Computed values

The (0 0 1) surface plane of Ti2TaMo6 (#12) (8.2 Å slab) was studied in DFT-PBEsol, where its WF equals 3.80 eV.

Within DFT-PBEsol, a neutral missing silicon atom in tricopper silicide (#12) (supercell of 32 atoms, under copper-rich conditions) is found to have a formation enthalpy of 0.69 eV.

NaErO2 (#166) was studied in OFR2, where its mean atomic volume equals 13.3 Å³ per atom. When it is measured, the volume is 13.72 Å³/atom (diffraction).

The (1 0 0) surface plane of indium monophosphide (#136) (7.2 Å slab) was studied in DFT-r2SCAN, where its theoretical lowest direct bandgap equals 1.544 eV. Experimentally, bulk InP (sphalerite, F-43m) has a band gap of 1.35 eV (at Γ).

Within DFT-HSE06, Cr3Si (Pm-3n) is found to have a density of states within about 0.4 eV of the Fermi energy of 0.474 states/eV per atom.

Fr2KAlCl6 (#225) was studied in DFT-r2SCAN, where its average electron effective mass equals 0.41 m_e.

A neutral antimony-on-gold antisite defect in AuSb (#225) (supercell of 32 atoms, under antimony-rich conditions) was studied in DFT-HSE06 (remark: doubtful: it includes the strain energy of another functional's geometry), where its formation enthalpy equals 0.40 eV.

Within DFT-PBEsol, Pu4O4I3Cl (#107) is found to have a maximum local spin moment of 4.284 Bohr magnetons.

Within DFT-r2SCAN, the (0 0 1) surface plane of epsilon1-tricopper germanide (9.0 Å slab) is found to have a density of states within about 0.2 eV of the Fermi energy of 0.308 states/eV per atom.

CaZn (R-3m) was studied in DFT-PBEsol, where its mean atomic volume equals 27.8 Å³ per atom.

Within PBEsol+DMFT, Ti3Te (Pm-3n) is found to have a largest lasting magnetic moment of any d shell in the paramagnetic regime of 0.274 Bohr magnetons, a max. d-shell μ_inst of 1.699 Bohr magnetons and an effective mass enhancement of 1.271.

Within DFT (LDA), Mg3Y2Au2 (Cmmm) is found to have a density of states within about 0.4 eV of the Fermi energy of 0.571 states/eV per atom.

Within PBEsol+DMFT, bromine substituting for tellurium (4-fold site) in Cr4VTe8 (#164) (site fraction 1/16) is found to have a largest lasting magnetic moment of any d shell in the paramagnetic regime of 3.458 Bohr magnetons and a max. d-shell μ_inst of 3.694 Bohr magnetons.

Within HISS, Hg2SnSiAs4 (#82) is found to have a theoretical energy band gap of 0.23 eV.

The (1 1 0) surface plane of FePdNi4 (#12) (9.6 Å slab) was studied in CHGNet 0.3.0 (machine-learned potential), where its surface energy γ equals 1.57 J/m2.

Cu4Pd2Co8NiPt (#139) was studied in MACE-MPA-0 (machine-learned potential), where its bulk modulus B0 equals 173 GPa.

Within r2SCAN+SOC, V substituting for Nb (site 3 of 3) in Ta7Nb5 (Cmmm) (1 in 10) is found to have a density of states within about 0.4 eV of the Fermi energy of 1.343 states/eV per atom.

Within r2SCAN+rVV10, PtNi2Te3SeS2 (P1) is found to have a density of states within about 0.4 eV of the Fermi energy of 0.419 states/eV per atom and an enthalpy of mixing ΔH_mix from the R3 end members PtNi2Te3Se3 and PtNi2Te3S3 of 1.649 meV atom⁻¹.

The (110) surface of Ti3Mo (Imma) (9.0 Å film) was studied in DFT-PBEsol, where its theoretical energy band gap equals 0.00 eV.

Within DFT-HSE06, SrLa2AlO (#10) is found to have a density of states within about 0.4 eV of the Fermi energy of 0.372 states/eV per atom.

The (1 1 0) surface plane of MgZnTe2 (#122) (15.5 Å slab) was studied in PET-OMat-S (machine-learned potential), where its surface energy γ equals 0.27 J/m2.

ZnGaAlO4 (Imma) was studied in MACE-MPA-0 (machine-learned potential), where its E_f equals -2.35 eV atom⁻¹.

Within DFT-HSE06, the (1 0 0) surface plane of Cd2HgTe3 (#31) (6.9 Å slab) is found to have an electron affinity of 3.67 eV.

Within HISS, the (1 0 0) surface plane of Tl2HgGeTe4 (#121) (12.5 Å slab) is found to have an electron affinity of 4.47 eV.